{"compound": "GeBi2Te4", "system": "2D sheet", "method": "PBEsol", "CBM depth below vacuum [eV]": 4.2}
{"compound": "HfN", "space_group": "Fm-3m", "system": "at the lattice parameters of HfC", "method": "PBEsol", "electronic density of states near the Fermi level (within about 0.2 eV) [states/eV per atom]": 0.329, "avg. Fermi velocity v_F [10⁵ m/s]": 10.25}
{"compound": "ZnPbCl6", "system": "sheet", "method": "PBEsol", "CBM depth below vacuum [eV]": 6.1}
{"compound": "ordered K0.5Li0.5BiO3", "space_group": "R3", "system": "at the lattice parameters of KLiNb2O6", "method": "PBEsol", "avg. NN distance r_NN [Å]": 2.097, "average Bi-site bond length (first coordination sphere) [Å]": 2.079}
{"compound": "InGaCdO4", "space_group": "R3m", "system": "on the lattice of InGaZnO4", "method": "WC", "computed band gap [eV]": 1.0}
{"compound": "KO4I", "space_group": "I41/a", "measured": "volume = 17.49 Å³/atom (diffraction)", "method": "PBEsol", "V/N [Å3/atom]": 17}
{"compound": "ZrMo2ReS8", "space_group": "P3m1", "system": "-1.2% (0001) biaxial strain", "method": "PBE+D3(BJ)", "remark": "doubtful", "electronic density of states near the Fermi level (within about 0.4 eV) [states/eV per atom]": 0.302}
{"compound": "CdNiTiTe4", "system": "2D sheet, +0.5% equibiaxial in-plane strain", "method": "PBE", "electronic density of states near the Fermi level (within about 0.2 eV) [states/eV per atom]": 0.824, "DOS spin polarization near E_F [%]": -2.34, "maximum site-projected spin moment [μ_B]": 0.153, "E_strained − E_unstrained [meV per atom]": 0.180, "average in-plane stress (tensile positive) [N/m]": 0.476}
{"compound": "IrCo3", "space_group": "R-3m", "method": "vdW-DF-cx", "remark": "doubtful: it includes the strain energy of another functional's geometry", "ΔE_f [eV per atom]": 0.1}
{"compound": "KLaHfTiO6", "space_group": "F-43m", "system": "at 8 GPa", "method": "r2SCAN", "remark": "doubtful", "conduction-band effective mass [m_e]": 0.63}
{"compound": "Mg3ZnO4", "space_group": "Cmmm", "method": "PBE", "computed min. direct gap [eV]": 3.202}
{"compound": "PtOS", "space_group": "P3m1", "method": "rev-vdW-DF2", "lattice parameter a [Å]": 3.371, "unit-cell edge length c [Å]": 4.335, "crystallographic density D_x [g/cc]": 9.467, "avg. NN distance r_NN [Å]": 2.222}
{"compound": "GeBi2Se2Te2", "space_group": "I-4m2", "method": "PET-OMat-S (machine-learned potential)", "lowest optical phonon frequency at Γ (imaginary shown as negative) [cm^-1]": -121.0}
{"compound": "La2FeAlO6", "space_group": "P4/mmm", "method": "MACE-MPA-0 (machine-learned potential)", "lowest optical phonon frequency at Γ (imaginary shown as negative) [cm^-1]": 47.81}
{"compound": "cubic perovskite BaMoO3", "method": "PBE", "V/N [Å3/atom]": 13}
{"compound": "Mo3CrN4", "space_group": "P-6m2", "system": "P3m1 ordering, 6% unlike pairs", "method": "PBEsol", "electronic density of states near the Fermi level (within about 0.4 eV) [states/eV per atom]": 0.565, "E − E(P-3m1 ordering) [meV per atom]": 1.253}
{"compound": "TiRuIrAl", "space_group": "P4mm", "system": "under uniaxial strain of +3% in the [001] direction", "method": "PET-MAD-S 1.6 (machine-learned potential)", "remark": "without LO-TO splitting", "highest phonon wavenumber at q = 0 (without LO–TO splitting) [cm^-1]": 399}
{"compound": "PbCdSe2", "space_group": "P-6m2", "system": "on the lattice of PbZnSe2", "method": "LDA", "electronic density of states near the Fermi level (within about 0.2 eV) [states/eV per atom]": 0.325}
{"compound": "ordered Hf0.5Zr0.5", "space_group": "Cmmm", "method": "PET-OMAD-S (machine-learned potential)", "V/N [Å3/atom]": 22}
{"compound": "ordered W0.5Mo0.5S0.75Se1.25", "space_group": "P3m1", "method": "rSCAN", "hole conductivity effective mass (directional harmonic mean) [m_e]": 0.969}
{"compound": "SrCaTe2", "space_group": "P4/mmm", "method": "PET-OMat-S (machine-learned potential)", "elastic stiffness coefficient c44 [GPa]": 16.13, "Poisson's ratio (Hill)": 0.249, "polycrystalline longitudinal sound velocity [km/s]": 3.796, "polycrystalline transverse sound velocity [km/s]": 2.195, "Θ_D (elastic) [K]": 220.7}
{"compound": "HgCd2S2Se", "space_group": "P3m1", "system": "-1.6% biaxial strain in the (0001) plane", "method": "PBE+D3", "computed min. direct gap [eV]": 0.218}
{"compound": "LaScO3", "space_group": "P3m1", "method": "PBE", "hole conductivity effective mass (directional harmonic mean) [m_e]": 1.944}
{"compound": "TaSnTe4", "system": "2D sheet", "method": "r2SCAN", "remark": "without LO-TO splitting", "highest phonon wavenumber at q = 0 (without LO–TO splitting) [cm^-1]": 178}